First-principles data

Crystal; Symmetry; Case; measured; Method; Average volume per atom [Å³/atom]
Pb2ZrTaO6; P4/mmm, no. 123; -; -; r2SCAN meta-GGA; 13.9
Li2TaPO6; R-3, no. 148; -; -; PET-OMAD-S (machine-learned potential); 8.9
BiCuSeO; P4/nmm, no. 129; -3% biaxial strain in the (110) plane; -; PET-OMat-S (machine-learned potential); 17.1
ZrTa3Si4; Pmm2, no. 25; -; -; DFT-LDA; 15.9
InB4Sb5; R3m, no. 160; -; -; r2SCAN meta-GGA; 21.7
4H-GeC; -; started as P63mc (form 2); -; DFT (PBEsol); 11.9
PdAg2Sn; Fm-3m; -; -; DFT (PBEsol); 17.3
Zr3Ge2O10; I4/mmm, no. 139; at 1.5 GPa; -; rigid-ion Morse (force field); 10.2
HfTiMoN3; P3m1; -4.5% biaxial strain in the (11-20) plane; -; DFT (PBEsol); 9.9
Zr2N2O; P21/m, no. 11; started as P21/m; -; SevenNet-l3i5 (machine-learned potential); 13.1
TaNbAsP; Imm2; -2.4% biaxial strain in the (100) plane; -; DFT (PBEsol); 15.9
rock-salt HfN; Fm-3m, no. 225; -1.5% biaxial strain in the (001) plane; unstrained HfN (Fm-3m): volume = 11.53 Å³/atom (diffraction); DFT (PBEsol); 11.0